{"formula": "Th2S3", "sg": "Pnma", "xc": "PBE", "cell volume per atom [Å^3/atom]": 23, "expt.": "volume = 23.61 Å³/atom (diffraction)"}
{"formula": "Na2In2SiS6", "sg": "Cc", "case": "on the r2SCAN structure", "xc": "QSGW with the vertex", "computed minimum vertical gap between the valence and conduction bands [eV]": 4.50, "expt.": "band gap = 3.27 eV (monoclinic)"}
{"formula": "Cs2ZnSn3Se8", "sg": "P212121", "case": "on the r2SCAN+rVV10 structure", "xc": "B3LYP", "remark": "it relaxed far from the starting structure", "computed bandgap [eV]": 2.3, "expt.": "band gap = 2.12 eV (orthorhombic)"}
{"formula": "L12-ordered CoPt3", "xc": "RPBE", "elastic constant C33 [GPa]": 299, "elastic constant C44 [GPa]": 103, "elastic constant C66 [GPa]": 103, "expt.": "C44 = 102 GPa (L12 ordered (Cu3Au type), single crystal, 300 K, inelastic neutron scattering)"}
{"formula": "K2PdSe10", "sg": "Pbam", "xc": "BEEF-vdW", "unit-cell edge length a [Å]": 8.645, "unit-cell edge length b [Å]": 17.009, "length of lattice vector c [Å]": 11.426}
{"formula": "RbSc(SeO3)2", "sg": "P63mc", "xc": "B3LYP", "formation energy from the elements [eV/atom]": -1.9}
{"formula": "delta-AuSn", "sg": "P63/mmc", "xc": "PBEsol", "cell volume per atom [Å^3/atom]": 23, "expt.": "volume = 22.35 Å³/atom (diffraction)"}
{"formula": "GdB6", "sg": "Pm-3m", "xc": "HSE06", "Gd spin moment [Bohr magnetons]": 7.06, "expt.": "ordered moment = 6.9 μB (for Gd, by neutron diffraction)"}
{"formula": "SmNbO4", "sg": "C2/c", "xc": "r2SCAN", "remark": "of the electrons alone, at long wavelengths", "refraction index": 2.11, "birefringence magnitude": 0.109}
{"formula": "PbVO2(SeO3)F", "sg": "Pbca", "xc": "PBEsol", "unit-cell edge length a [Å]": 8.159, "length of lattice vector c [Å]": 9.800, "expt.": "a = 8.147, b = 13.026, c = 9.812 Å (293 K, diffraction, on the paper's own axes)"}
{"formula": "stannite Cu2CdSnSe4", "case": "on the r2SCAN structure", "xc": "HSE06", "computed bandgap [eV]": 0.6, "expt.": "band gap = 0.94 eV (stannite, direct)"}
{"formula": "spinel Er2CdS4", "case": "on the r2SCAN structure", "xc": "PBE0", "remark": "4f levels left out", "computed bandgap [eV]": 2.8, "expt.": "band gap = 1.8 eV (spinel)"}
{"formula": "YbAs", "sg": "Fm-3m", "xc": "rev-vdW-DF2", "cell volume per atom [Å^3/atom]": 24, "expt.": "volume = 23.12 Å³/atom (diffraction)"}
{"formula": "A15 V3Si", "sg": "Pm-3n", "xc": "vdW-DF3-opt2", "V spin moment [Bohr magnetons]": 0.00}
{"formula": "Cs2Ag2TiS4", "sg": "P42/mcm", "xc": "RPBE", "formation energy from the elements [eV/atom]": -1.0}
{"formula": "Sc3CrO6", "sg": "R-3", "xc": "r²SCANh", "remark": "without LO-TO splitting", "ω_max(Γ) [cm-1]": 711}